DFT results

Formula & Space group & Theory & Result & expt. \\
\hline
tetragonal RbRuO$_{2}$F$_{2}$ & #123 & r2SCAN+rVV10 & formation enthalpy -2.0 eV/atom & - \\
CrTeBr & I41md & r2SCAN+rVV10 & volume per atom 26 Å³ per atom & - \\
tetragonal CrV$_{2}$O$_{3}$ & #123 & DFT (PBE) & net magnetic moment μ 0.0 Bohr magnetons per atom & - \\
tetragonal KTlSe$_{2}$ & #140 & HSE06 hybrid DFT & computed E$_{gap}$ 1.9 eV & - \\
tetragonal Cs$_{2}$MnFeH$_{6}$ & #139 & r2SCAN meta-GGA & computed E$_{gap}$ 0.9 eV & - \\
FeMo2O4 & I41/amd & r2SCAN+U & energy gain of the FM state over the most stable alternative spin configuration -167 meV per magnetic atom & - \\
CaAl2Se4 & I-4 & DFT (PBE) & theoretical density 3.55 g/cm^3; E$_{hull}$ (compound itself excluded from the hull) 37 meV/atom; E$_{coh}$ 3.92 eV/atom & - \\
orthorhombic Fe$_{3}$ScO$_{6}$ & #33 & r2SCAN meta-GGA & volume per atom 11 Å³ per atom & - \\
tetragonal NdIr$_{2}$Ge$_{2}$ & #139 & r2SCAN meta-GGA & theoretical density 12.32 g/cm^3; E$_{hull}$ (compound itself excluded from the hull) -64 meV/atom; density of states at the Fermi level 0.37 per eV per atom & - \\
cubic K$_{3}$Mg$_{4}$H$_{12}$ & #229 & r2SCAN meta-GGA & H s partial density of states at the Fermi level 0.256 per eV per atom of any kind & - \\
La3FeO5 & Pm & r2SCAN+U & formation enthalpy -3.2 eV/atom & - \\
orthorhombic LiMn$_{2}$F$_{6}$ & #65 & r2SCAN+U & volume per atom 12 Å³ per atom & - \\
cubic (NH$_{4}$)$_{2}$ReCl$_{6}$ & #225 & r2SCAN+rVV10 & net magnetic moment μ 0.0 Bohr magnetons per atom & - \\
orthorhombic La$_{4}$BiO$_{4}$Br & #65 & r2SCAN meta-GGA & net magnetic moment μ 0.0 Bohr magnetons per atom & - \\
rhombohedral Y$_{2}$ZrBe$_{4}$S & #166 & r2SCAN meta-GGA & net magnetic moment μ 0.0 Bohr magnetons per atom & - \\
monoclinic Pb$_{2}$ZnMoO$_{6}$ & #8 & r2SCAN+rVV10 & formation enthalpy -1.7 eV/atom & - \\
monoclinic AlThF$_{7}$ & #4 & TASK & computed difference between the minimum direct gap and the fundamental gap with the TASK functional 0.00 eV & - \\
hexagonal GdZr$_{2}$B$_{6}$ & #194 & r2SCAN meta-GGA & largest atomic magnetic moment 6.95 μ_B; J$_{s}$ 0.83 T; magnitude of the spin polarization at the Fermi level 1 %; energy gain of the FM state over the most stable alternative spin configuration 1 meV per magnetic atom & - \\
rhombohedral K$_{3}$GdCu$_{2}$S$_{4}$ & #166 & r2SCAN meta-GGA & volume per atom 23 Å³ per atom & - \\
hexagonal LiMnAs & #189 & r2SCAN meta-GGA & largest atomic magnetic moment 3.96 μ_B; J$_{s}$ 0.00 T; energy gain of the FM state over the most stable alternative spin configuration -269 meV per magnetic atom & LiMnAs (P4/nmm): ordered moment 3.72 μB (for Mn, at 1.6 K, by neutron diffraction, on a powder) \\
K2Sr2W3O12 & P1 & r2SCAN meta-GGA & computed E$_{gap}$ 4.9 eV & - \\
RbCaCrF5 & Pmmm & r2SCAN+U+rVV10 & volume per atom 19 Å³ per atom & - \\
Fe9Ge3O16 & R3m & r2SCAN meta-GGA & theoretical density 5.55 g/cm^3; E$_{coh}$ 5.12 eV/atom; density of states at the Fermi level 0.408 per eV per atom & - \\
hexagonal LiBe$_{6}$ & #187 & r2SCAN meta-GGA & compression modulus 99 GPa & - \\